Calculated properties

compound & symmetry & method & result & experimental value \\
\hline
AgS$_{2}$ & Pa$\bar{3}$ & r²SCAN & modulus of rigidity 21.2 GPa; Young's modulus (Y) 57.4 GPa; ν 0.35; theoretical density 4.80 g/cm^3; K 64.9 GPa; A$_{U}$ 0.00 & - \\
Hg$_{4}$Br & C2/m & r2SCAN+rVV10 & L* value 72; a* coordinate in CIELAB color space 1; CIELAB b* -4; chroma C* 5 & - \\
EuLiGe$_{2}$ & Pnma & r²SCAN & dip position in the reflection spectrum 620 nm; R at the reflectance dip 36 % & - \\
V$_{2}$CoBaNa$_{2}$O$_{8}$ & P$\bar{3}$ & r2SCAN+U & EFG tensor eigenvalue V$_{zz}$ for Na 0.33 ×10²¹ V/m²; EFG asymmetry parameter η at the Na site 0.22; size of the Na NMR quadrupolar coupling C$_{Q}$ 0.827 MHz; frequency of the uppermost Na NQR line 0.417 MHz; EFG tensor eigenvalue V$_{zz}$ for Ba -15.4 ×10²¹ V/m²; EFG asymmetry parameter η at the Ba site 0.00 & - \\
FeWB & P$\bar{6}$2m & r²SCAN & calculated band gap E$_{g}$ 0.00 eV & - \\
Na2Co(SO4)2·4H2O & P21/c & r2SCAN+U & size of the Co NMR quadrupolar coupling C$_{Q}$ 104 MHz; frequency of the uppermost Co NQR line 20.5 MHz; EFG tensor eigenvalue V$_{zz}$ for S -1.02 ×10²¹ V/m²; EFG asymmetry parameter η at the S site 0.37; size of the S NMR quadrupolar coupling C$_{Q}$ 1.71 MHz; frequency of the uppermost S NQR line 0.874 MHz & - \\
AlZnAg$_{2}$Se$_{4}$ & I$\bar{4}$ & r2SCAN+rVV10 & imaginary dielectric function ε$_{2}$ (interband only) at 3 eV 0.74; imaginary dielectric function ε$_{2}$ (interband only) at 5 eV 7.4 & - \\
SrSbO$_{2}$Te & Cmcm & r²SCAN & modulus of rigidity 17.0 GPa; Young's modulus (Y) 45.2 GPa; ν 0.33; theoretical density 5.37 g/cm^3; K 42.0 GPa; A$_{U}$ 5.3 & - \\
CoEuLaH$_{6}$ & F$\bar{4}$3m & r²SCAN & magnetic moment at the La site 0.12 μ_B; magnetic moment at the Eu site 6.73 μ_B; magnetic moment at the Co site 1.29 μ_B & - \\
IrTiCa$_{2}$O$_{6}$ & P2$_{1}$/c & r²SCAN & Ca 3d partial density of states at the Fermi level per eV per Ca atom 0.040; Ti 3d partial density of states at the Fermi level per eV per Ti atom 0.074; Ir 5d partial density of states at the Fermi level per eV per Ir atom 2.15; O 2p partial density of states at the Fermi level per eV per O atom 0.25 & - \\
alpha-plumbous oxide & - & r2SCAN+rVV10 & band gap pressure coefficient -177 meV/GPa; calculated band gap volume deformation potential 4.00 eV; K 22.6 GPa & bulk modulus 23.1 GPa (powder, high-pressure X-ray diffraction) \\
ZnRhCa$_{4}$ & C2/c & r²SCAN & real part of the dielectric function at 633 nm -8.6; optical dielectric constant (imaginary part, 633 nm) 9.8 & - \\
Y4SiTeSe2 & P2/m & r2SCAN+rVV10 & L* value 62; a* coordinate in CIELAB color space 1; CIELAB b* 3; chroma C* 4 & - \\
Hg$_{2}$Au$_{2}$RbCs & P$\bar{3}$m1 & r²SCAN & DOS at the Fermi level (SOC included) 0.27 per eV per atom & - \\
PdSmP & P6$_{3}$/mmc & r²SCAN & average imaginary part of the interband relative permittivity (800–2500 nm) 8.5 & - \\
AgAu5Zn4 & P4/mmm & r²SCAN & 4d orbital population per Ag atom (occupied states) 9.9; barycentre of the filled part of the Ag 4d band referenced to the Fermi energy -4.60 eV; 5d orbital population per Au atom (occupied states) 9.8; barycentre of the filled part of the Au 5d band referenced to the Fermi energy -5.01 eV; 3d orbital population per Zn atom (occupied states) 10; barycentre of the filled part of the Zn 3d band referenced to the Fermi energy -7.92 eV & - \\
K2Zn2Si8O19 & C2 & r²SCAN & bulk modulus divided by modulus of rigidity 1.31; speed of longitudinal sound waves 5.87 km s⁻¹; shear wave velocity 3.61 km s⁻¹; mean sound velocity v$_{m}$ 3.98 km s⁻¹; Debye temperature θ$_{D}$ 499 K; minimal lattice thermal conductivity (k$_{min}$) 1.3 W/(m·K) & - \\
Pm$_{3}$CeRb$_{4}$S$_{8}$ & R$\bar{3}$m & r2SCAN+rVV10 & width of the fully spin-polarized energy window below the VBM 1.94 eV; spin splitting between the conduction band edges 0.03 eV & - \\
RbTaBr6 & F-43m & r2SCAN+rVV10 & average Bader volume per Rb atom 28.4 Å^3; average Bader volume per Ta atom 12.0 Å^3; average Bader volume per Br atom 37.3 Å^3 & - \\
BaTiSiO5 & C2/c & r²SCAN & theoretical density 4.68 g/cm^3 & - \\
Ti$_{8}$C$_{5}$ & R$\bar{3}$m & r²SCAN & mean Bader charge on titanium atoms 1.31 e; mean Bader charge on carbon atoms -2.10 e & - \\
Ga$_{8}$Co$_{3}$Y$_{3}$ & Immm & r²SCAN & 4p orbital population per Ga atom (occupied states) 2.3; barycentre of the filled part of the Ga 4p band referenced to the Fermi energy -3.40 eV & - \\
In$_{4}$Sc$_{3}$Ca & R$\bar{3}$m & r²SCAN & nearest-neighbour bond length d(Sc–In) 3.07 angstrom; nearest-neighbour bond length d(Ca–In) 3.15 angstrom & - \\
FrMgSb & P4/nmm & HSE06 & calculated direct band gap 1.41 eV; calculated E$_{g}$^SOC 1.09 eV; calculated E$_{g}$^dir (with SOC) 1.16 eV & - \\
Zn$_{5}$Au$_{7}$La & Imm2 & r²SCAN & formation energy from the elements -0.40 eV/atom & - \\
InPdNiMg & F$\bar{4}$3m & r²SCAN & mean atomic volume 15.6 Å3/atom & - \\
AgCu2SnSe4 & I-42m & r²SCAN & nearest-neighbour bond length d(Cu–Se) 2.40 angstrom; nearest-neighbour bond length d(Sn–Se) 2.58 angstrom; nearest-neighbour bond length d(Ag–Se) 2.61 angstrom & - \\
La2VIr4Si3 & P-4m2 & r²SCAN & bulk modulus B 172 GPa & - \\
PbTeF$_{6}$ & P2$_{1}$/c & r²SCAN & formation energy relative to the convex hull 0.0 meV atom⁻¹; cohesive energy 3.69 eV/atom; theoretical density 6.08 g/cm^3; ΔH$_{f}$ (incl. SOC) -2.334 eV/atom & PbTeF6 (phase not stated): density 6.04 g/cm³ (powder, monoclinic, calculated from lattice parameters) \\
Ti$_{3}$MgEu$_{4}$O$_{12}$ & P$\bar{1}$ & r²SCAN & 5d orbital population per Eu atom (occupied states) 1.0; barycentre of the filled part of the Eu 5d band referenced to the Fermi energy -4.69 eV; 4f orbital population per Eu atom (occupied states) 6.5; barycentre of the filled part of the Eu 4f band referenced to the Fermi energy -0.72 eV; 3d orbital population per Ti atom (occupied states) 1.9; barycentre of the filled part of the Ti 3d band referenced to the Fermi energy -5.30 eV & - \\
NH4LaCl4 & I41/a & r2SCAN shifted to the HSE06 gap & direct-transition absorption onset at α = 1 × 10⁴ cm⁻¹ 5.83 eV; calculated absorption edge offset above E$_{g}$ 0.16 eV; direct-transition absorption onset at α = 10 × 10⁴ cm⁻¹ 6.00 eV; direct-transition absorption coefficient α(589 nm) 0.00 per μm; photovoltaic efficiency limit of a 0.5 μm film from direct optical transitions 0.0 % & - \\
Al$_{4}$CoGdSi$_{2}$ & P4/mmm & r²SCAN & NN Si–Si separation 2.30 angstrom; nearest-neighbour bond length d(Co–Al) 2.41 angstrom; nearest-neighbour bond length d(Gd–Si) 3.10 angstrom & - \\